Calculated properties

formula & space group & case & functional & remark & result & experiment \\
\hline
ilmenite CoSnO3 & R-3 & - & PBE+U & - & a-axis lattice constant 5.358 Å; c-axis lattice parameter 14.22 Å & - \\
Co4DyFe & P-6m2 & under biaxial strain of -0.5% in the (0001) plane & DFT-PBEsol & - & lattice strain perpendicular to the (0001) planes 0.394 % & - \\
LaAuCdCu & F-43m & - & DFT-PBEsol & - & V/N 21.0 Å³/atom & - \\
RbK2Fe3F9 & P63/mmc & - & PBE+U & - & a-axis lattice constant 6.086 Å; c-axis lattice parameter 14.43 Å & - \\
Mn2O8SSe & Amm2 & NM calculation & DFT-r2SCAN & - & calculated VBM–CBM gap 0.00 eV & - \\
InN3Y2 & Immm & - & PET-OMAD-S (machine-learned potential) & - & V/N 13.7 Å³/atom & - \\
C2HfTa & P4/mmm & - & AM05 & - & V/N 11.5 Å³/atom & - \\
In3Pt2Zn & R3m & lattice parameters set to MgPt2In3 values & WC & - & calculated VBM–CBM gap 0.00 eV & - \\
TaNiGe2Si2 & C2 & at 5 GPa & DFT-r2SCAN & - & calculated VBM–CBM gap 0.00 eV & - \\
Bi2Cu2MgO8Sr2 & I4/mmm & - & PBE+D3 & doubtful & N(E) within ~0.4 eV of E_F 0.162 states/eV per atom & - \\
AlBSb2 & P3m1 & - & PW91 & - & N(E) within ~0.2 eV of E_F 0.099 states/eV per atom & - \\
GaBPSb & R3m & - & MACE-MPA-0 (machine-learned potential) & - & C44 7.46 GPa; Poisson's ratio (Hill) 0.341 & - \\
InN4Sc3 & Cmmm & - & DFT-PBE & - & electron effective mass m* 0.31 mₑ & - \\
AlN2Sc & P3m1 & lattice parameters set to GaAlN2 values & PET-MAD-S 1.6 (machine-learned potential) & - & min. optical phonon freq. at Γ (imag. as negative) 73.43 cm⁻¹ & - \\
Cs2O12SrV4 & P4/mmm & -1.5% uniaxial strain parallel to [001] & DFT-r2SCAN & - & mean lateral strain ε_lat 0.388 % & - \\
Ba2Se6TiZr & Pmm2 & - & SevenNet-l3i5 (machine-learned potential) & without LO-TO splitting & maximum zone-center phonon frequency (no LO-TO splitting) 251 cm⁻¹ & - \\
2H-SeZn & - & - & DFT-PBEsol & - & calculated VBM–CBM gap 1.27 eV & band gap = 2.83 eV (wurtzite, 300 K, direct) \\
CSi2 & Imm2 & - & DFT-r2SCAN & - & formation energy per atom 0.06 eV atom⁻¹ & - \\
CoFePt & C2/m & under biaxial strain of +2% in the (100) plane & DFT (LDA) & - & N(E) within ~0.2 eV of E_F 1.051 states/eV per atom; spin polarisation of the electronic states near the Fermi level -48.35 %; largest single-site spin moment (m_max) 2.703 μ_B; strain energy E_s 11.73 meV per atom; mean in-plane normal stress in the tension-positive convention 7.941 GPa & - \\
Ruddlesden-Popper O4Sr2Zr & - & -2.4% strain along the [001] axis, no transverse cell relaxation & HSE06@PBE & - & calculated smallest direct gap 5.152 eV & - \\
Li2Mn2CoO8 & C2/m & +2% biaxial strain in the (001) plane, other dimensions held & MACE-MPA-0 (machine-learned potential) & - & strain energy E_s 7.234 meV per atom; mean in-plane normal stress in the tension-positive convention 5.275 GPa & - \\
TiSn3S8 & R-3m & - & DFT-PBE & - & V/N 23.6 Å³/atom & - \\
AsB3PSb & P3m1 & - & PBEsol+D3(BJ) & - & electron effective mass m* 0.31 mₑ & - \\
GaN2Sc & P4/mmm & - & PET-OMAD-S (machine-learned potential) & - & V/N 10.4 Å³/atom & - \\
delafossite CuO2Rh & - & -1.6% uniaxial strain parallel to [1-100] & optB88-vdW & doubtful & m_h* (harmonic average over directions) 1.977 mₑ & - \\
CdHg2Zn2Te5 & Imm2 & +0.75% uniaxial strain along [100] & r²SCANh & - & calculated VBM–CBM gap 1.05 eV & - \\
Co3PbN & Pm-3m & - & DFT-PBE & - & magnetic moment per atom 0.79 Bohr magnetons per atom & - \\
Ga2InLuO6 & P-3m1 & - & DFT-PBEsol & doubtful & formation energy per atom -2.36 eV atom⁻¹ & - \\
Na2O15V5Y & Cmmm & - & DFT-r2SCAN & - & largest single-site spin moment (m_max) 0.000 μ_B & - \\
AlGaIn2P4 & R3m & - & DFT-PBE & - & a-axis lattice constant 4.051 Å; c-axis lattice parameter 39.79 Å; ρ_calc 3.967 g cm⁻³; ⟨d_NN⟩ 2.430 Å; shortest In–neighbor distance in the first coordination shell 2.525 Å; longest In bond length in the first coordination shell 2.581 Å & - \\
CsCl-type AlFe & - & -2% uniaxial strain parallel to [001] & DFT (LDA) & - & N(E) within ~0.2 eV of E_F 1.093 states/eV per atom; ⟨v_F⟩ 3.184 10⁵ m/s; spin polarisation of the electronic states near the Fermi level -64.28 %; largest single-site spin moment (m_max) 0.684 μ_B & unstrained AlFe (Pm-3m): ordered moment = 0 μB (for Fe) \\
matlockite-type BrFSr & P4/nmm & - & DFT-PBEsol & - & electron effective mass m* 0.50 mₑ & - \\